Calculated properties

hybrid DFT (HSE06) run on FePtCoNi5 in P4/mmm finished: V/N = 11.8 Å³ per atom
SCAN run on double perovskite Ba2ScSbO6, (001) biaxial strain, ε = +2.25% finished: V/N = 14.3 Å³ per atom
rVV10 run on trigonal S in No. 154, uniaxial [0001] strain of +0.75% (remark: doubtful: it relaxed to a cell whose proportions differ from the given one's by over 8%) finished: V/N = 24.0 Å³ per atom; vs experimental value: unstrained S (Fddd): volume 25.52 Å³/atom (diffraction)
HSE12s run on tetragonal Mg4RhAg in No. 123 finished: V/N = 18.2 Å³ per atom
PET-MAD-S 1.6 (machine-learned potential) run on Mg4CdZnSe6 in P2/m finished: V/N = 20.7 Å³ per atom
DFT-LDA run on PdCu7 in Fm-3m finished: V/N = 11.4 Å³ per atom
hybrid DFT (HSE06) run on tetragonal KNa2VO4 in No. 121, under 5 GPa pressure finished: V/N = 13.8 Å³ per atom
Stillinger-Weber (force field) run on zinc-blende HgSe in F-43m, -1% uniaxial strain along [111] finished: V/N = 28.0 Å³ per atom; vs experimental value: unstrained HgSe (F-43m): volume 28.15 Å³/atom (diffraction)
DFT (PBEsol) run on rhombohedral BaSnF6 in No. 166, uniaxial [11-20] strain of +2% finished: V/N = 15.2 Å³ per atom
PET-OMAD-S (machine-learned potential) run on trigonal TiMo2AlN4 in No. 156 finished: V/N = 11.5 Å³ per atom
DFT-LDA run on tetragonal Pb4SSe2Te in No. 123, (001) biaxial strain, ε = +1% finished: V/N = 28.2 Å³ per atom
hybrid DFT (HSE06) run on monoclinic RbKLaYO4 in No. 10 finished: V/N = 17.8 Å³ per atom
DFT (PBEsol) run on orthorhombic Li2SnSSe2 in No. 44 finished: V/N = 23.8 Å³ per atom
hybrid DFT (HSE06) run on hexagonal ordered Li3As0.5Sb0.5 in No. 187 finished: V/N = 17.6 Å³ per atom
PET-OMat-S+D3(BJ) (machine-learned potential) run on Al4SiC4 in P63mc, +3% uniaxial strain along [1-100] finished: V/N = 11.3 Å³ per atom; vs experimental value: unstrained Al4SiC4 (P63mc): volume 11.20 Å³/atom (298 K, diffraction)
r2SCAN+rVV10 run on Ag4NiAu in P4/mmm finished: V/N = 15.8 Å³ per atom
MACE-MPA-0 (machine-learned potential) run on tetragonal Ir5Al4Ge in No. 123 finished: V/N = 13.9 Å³ per atom
PET-MAD-S 1.6 (machine-learned potential) run on monoclinic CdHg2TeSSe in No. 4 finished: V/N = 30.0 Å³ per atom
PET-OMat-S (machine-learned potential) run on orthorhombic Pb2SnSeTe2 in No. 44 finished: V/N = 32.9 Å³ per atom
r2SCAN+SOC run on orthorhombic Cs2AgAuTiS4 in No. 21, under 0.5 GPa pressure finished: V/N = 27.3 Å³ per atom
PBEsol+D3(BJ) run on rhombohedral CdSnAsSb in No. 160 finished: V/N = 29.9 Å³ per atom
hybrid DFT (HSE06) run on cubic ZnZrIrNi in No. 216 finished: V/N = 15.0 Å³ per atom
hybrid DFT (HSE06) run on hexagonal Ti4AuGaC2 in No. 187 finished: V/N = 13.6 Å³ per atom
PET-MAD-S 1.6 (machine-learned potential) run on GeSi2C2Sn in P3m1 finished: V/N = 15.5 Å³ per atom
PET-MAD-S 1.6 (machine-learned potential) run on cubic Rh2CuSi in No. 225 finished: V/N = 12.4 Å³ per atom
DFT (r2SCAN) run on rhombohedral KY2FeO6 in No. 148 finished: V/N = 13.9 Å³ per atom
PET-MAD-S 1.6 (machine-learned potential) run on tetragonal Mg2BeN2 in No. 139 finished: V/N = 10.6 Å³ per atom
hybrid DFT (HSE06) run on ScAgTe2 in P3m1 finished: V/N = 29.3 Å³ per atom
DFT (r2SCAN) run on CdHgSeTe in Pm, -1.6% uniaxial strain along [001] finished: V/N = 32.0 Å³ per atom
DFT (r2SCAN) run on tetragonal WCo2Cu in No. 139 finished: V/N = 11.7 Å³ per atom
HSEsol run on tetragonal BaMnSb in No. 129 (remark: not the ground state) finished: V/N = 29.5 Å³ per atom
DFT (PBEsol) run on hexagonal Ni2InSb in No. 187 finished: V/N = 16.8 Å³ per atom